Computed values

MnB4 (space group P21/c) / PBE0 / stiffness matrix element C33: 567 GPa / stiffness matrix element C44: 266 GPa / stiffness matrix element C66: 274 GPa
Cd12Ge17B8O58 (space group P-4) / revTPSS / average volume per atom: 11 Å³/atom; vs expt.: volume 11.02 Å³/atom (293 K, diffraction)
Heusler Ru2MnSi (space group No. 225) / LDA / length of lattice vector a: 5.802 Å; vs expt.: a = 5.887 Å (L21, 298 K)
tetragonal WSi2 (space group No. 139) / r2SCAN / E_form: -0.3 eV/atom; vs expt.: formation enthalpy -0.325 eV/atom (298 K)
orthorhombic perovskite CaZrO3 / optB86b-vdW / incompressibility: 158 GPa; vs expt.: bulk modulus 154 GPa (GdFeO3-type perovskite, isothermal, from high-pressure compression)
MnI2 (space group P-3m1) / RPBE / E_form: -0.5 eV/atom; vs expt.: formation enthalpy -59.3 kcal/mol (298 K)
Be2(BO3)(OH) (space group No. 61) / HSE06+D3 / E_form: -2.5 eV/atom
TmAu3 (space group No. 59) / r2SCAN+D4 / average volume per atom: 19 Å³/atom; vs expt.: volume 18.83 Å³/atom (diffraction)
KNbO3 (space group No. 221) / PBE0 / average volume per atom: 13 Å³/atom; vs expt.: KNbO3 (P4mm): volume 12.98 Å³/atom (diffraction)
anduoite (RuAs2), at the r2SCAN geometry / LC-ωPBE / theoretical minimum direct band gap: 5.76 eV
Bi2O2Se (space group No. 139) / HSEsol / E_form: -1.0 eV/atom; vs expt.: formation enthalpy -437.7 kJ/mol (298 K, temperature dependence of measured decomposition pressure)
Ba2BiInS5 (space group No. 36) / HSE06, corrected for spin-orbit coupling / theoretical E_gap: 2.1 eV; vs expt.: band gap 1.55 eV
LiGaO2 (space group No. 33) / r2SCAN0 / length of lattice vector a: 5.367 Å / cell length b: 6.311 Å / c lattice constant: 4.971 Å; vs expt.: a = 5.406, b = 6.38, c = 5.013 Å (beta, orthorhombic, Pna2_1 setting, X-ray powder diffraction, on the paper's own axes)
Tl3PS4 (space group Pnma) / rVV10 / theoretical E_gap: 1.8 eV; vs expt.: band gap 2.2 eV (from P K emission and absorption edges, error 0.3 eV, X-ray emission and absorption)
Rb2CuVS4 (space group No. 70) / MS2 / average volume per atom: 27 Å³/atom; vs expt.: volume 26.55 Å³/atom (293 K, diffraction)
fcc Ca (space group Fm-3m) / vdW-DF-cx / orientation-averaged shear modulus G: 8.09 GPa / isotropic Young's modulus: 21.0 GPa / orientation-averaged Poisson's ratio: 0.296 / stiffness matrix element C11: 22.3 GPa / stiffness matrix element C12: 14.5 GPa / stiffness matrix element C13: 14.5 GPa; vs expt.: shear modulus 7.85 GPa (0 K), Young's modulus 19.6 GPa (fcc, 300 K, annealed), Poisson's ratio 0.31 (fcc, polycrystal, derived from measured elastic moduli), C11 27.8 GPa (inelastic neutron scattering), C12 18.22 GPa (inelastic neutron scattering)
cryolite (Na3AlF6) / vdW-DF-cx / length of lattice vector a: 5.450 Å / cell length b: 5.667 Å / c lattice constant: 9.532 Å / beta: 124.69 deg; vs expt.: a = 5.392, b = 5.601, c = 7.756 Å (monoclinic alpha phase, powder, 5 K, P21/n setting, neutron diffraction, on the paper's own axes)
delta-AlO(OH) (space group No. 31) / PBE / theoretical E_gap: 5.7 eV
chalcocyanite (CuSO4) / PBEsol / E_form: -1.1 eV/atom; vs expt.: formation enthalpy -771.4 kJ/mol, or -1.333 eV/atom (298 K)
Heusler Pd2HfAl (space group Fm-3m) / HSE06 / E_form: -0.9 eV/atom
BaPd(IO3)4 (space group No. 1) / PBEsol / E_form: -0.8 eV/atom
Rh2O3 (space group R-3c) / r2SCAN / average volume per atom: 11 Å³/atom
AuCd-type MoPt / r2SCANh / E_form: -0.4 eV/atom
BiMn2O5 (space group No. 55) / r2SCAN+D4 / orientation-averaged shear modulus G: 76.2 GPa / isotropic Young's modulus: 196 GPa / orientation-averaged Poisson's ratio: 0.287 / stiffness matrix element C11: 172 GPa / stiffness matrix element C12: 112 GPa / stiffness matrix element C13: 94.5 GPa
tetragonal Mo5Si3 (space group No. 140), at the r2SCAN geometry / RPA / E_form: -0.4 eV/atom; vs expt.: formation enthalpy -310.2 kJ/mol (tetragonal)
demicheleite-(I) (BiSI) (space group No. 62), after r2SCAN+rVV10 structural relaxation / r2SCANh / theoretical minimum direct band gap: 2.60 eV; vs expt.: smallest direct gap 1.63 eV (room-temperature photoluminescence peak)
Pd2ZrGa (space group No. 225) / rVV10 / length of lattice vector a: 6.506 Å; vs expt.: a = 6.375 Å (polycrystal, powder XRD)
NiCO3 (space group R-3c) / HSE06 / theoretical minimum direct band gap: 5.41 eV
KCu4AsS4 (space group No. 4) / PBEsol / average volume per atom: 19 Å³/atom; vs expt.: volume 19.65 Å³/atom (293 K, diffraction)
YAG (Y3Al5O12) (space group No. 230), at the r2SCAN geometry / r2SCAN with independent particles and r2SCAN's gap / electronic dielectric constant: 3.42; vs expt.: electronic permittivity 3.5 (garnet)
lawrencite (FeCl2) / r2SCAN+D3 (remark: D3 may have made this false) / Fe spin magnetic moment ms: 3.53 μB; vs expt.: ordered moment 4.4 μB (hexagonal, for Fe, neutron diffraction)
ZrSeS (space group P3m1) / r2SCANh / average volume per atom: 25 Å³/atom